{"formula": "In2PtMg6", "sg": "P-62m", "xc": "r2SCAN", "remark": "doubtful", "electronic density of states near the Fermi level (within about 0.2 eV) [states/eV per atom]": 0.304}
{"formula": "AuBO2", "sg": "C2/c", "xc": "LDA", "remark": "doubtful: it relaxed to a cell whose proportions differ from the given one's by over 8%; without LO-TO splitting", "ω_max(Γ) [1/cm]": 1250}
{"formula": "Sn3Pd2", "sg": "P-3m1", "xc": "PBEsol", "compression modulus [GPa]": 95}
{"formula": "MnP-type NiGe", "case": "+2% uniaxial strain along [001]", "xc": "PET-OMAD-S (machine-learned potential)", "remark": "without LO-TO splitting", "ω_max(Γ) [1/cm]": 275}
{"formula": "AgPtTi", "sg": "I4mm", "xc": "PBEsol", "remark": "without LO-TO splitting", "ω_max(Γ) [1/cm]": 245}
{"formula": "AlCo2Si2", "sg": "P-3m1", "case": "+0.75% biaxial strain in the (10-10) plane", "xc": "PET-OMat-S (machine-learned potential)", "strain energy [meV atom⁻¹]": 1.488, "⟨σ∥⟩ (tension positive) [GPa]": 2.603}
{"formula": "Ca2PF", "sg": "Pmmn", "xc": "r2SCAN", "cell length a [angstrom]": 3.885, "b-axis length [angstrom]": 4.277, "c-axis lattice parameter [angstrom]": 10.21, "density [g/cm^3]": 2.548, "nearest-neighbor distance averaged over all atoms [angstrom]": 2.611}
{"formula": "ThCr2Si2-type Co2SrSi2", "case": "+0.5% biaxial strain in the (001) plane", "xc": "SOGGA", "volume per atom [Å³ per atom]": 15.8}
{"formula": "1T-HfSe2", "sg": "P-3m1", "case": "-1.6% uniaxial strain along [1-100]", "xc": "vdW-DF3-opt1", "volume per atom [Å³ per atom]": 24.3}
{"formula": "BiInNi2Ti2", "sg": "I-42d", "xc": "PBEsol", "compression modulus [GPa]": 126}
{"formula": "Mg2Ti3", "sg": "R-3m", "case": "-1.6% biaxial strain in the (0001) plane", "xc": "r2SCAN", "remark": "without LO-TO splitting", "ω_max(Γ) [1/cm]": 313}
{"formula": "TaScO4", "sg": "I41md", "xc": "r2SCAN+D3(BJ)", "ΔHf [eV atom⁻¹]": -3.48}
{"formula": "Ti2MoGa", "sg": "P4/mmm", "xc": "rev-vdW-DF2", "ΔHf [eV atom⁻¹]": -0.40}
{"formula": "RbIO3", "sg": "R3m", "xc": "PBEsol", "volume per atom [Å³ per atom]": 17.9, "experiment": "RbIO3 (Pm-3m): volume 18.47 Å³/atom (diffraction)"}
{"formula": "MAX-phase GaTa2C", "case": "+2.4% biaxial strain in the (0001) plane, other dimensions held", "xc": "r2SCAN", "nearest-neighbor distance averaged over all atoms [angstrom]": 2.362, "minimum first-shell distance around Ta [angstrom]": 2.200, "longest center-to-vertex distance in the Ta coordination polyhedron [angstrom]": 2.200}
{"formula": "Cd2MgO3", "sg": "P-3m1", "xc": "PBEsol", "volume per atom [Å³ per atom]": 11.8}